In the lab, V2AlC (P63/mmc) shows a formation enthalpy of -188 kJ/mol, or -0.488 eV per atom (give or take 0.037, at 298 K, from a reaction's equilibrium temperature). We ran LDA on V2AlC MAX phase (space group P6_3/mmc) (remark: doubtful: it includes the strain energy of another functional's geometry) and found that its ΔE_f is -0.57 eV/atom. We ran PBE+D3(BJ) on ordered Mg0.6Zn0.4O (space group R-3m) (remark: doubtful: it includes the strain energy of another functional's geometry) and found that its ΔE_f is -2.23 eV/atom.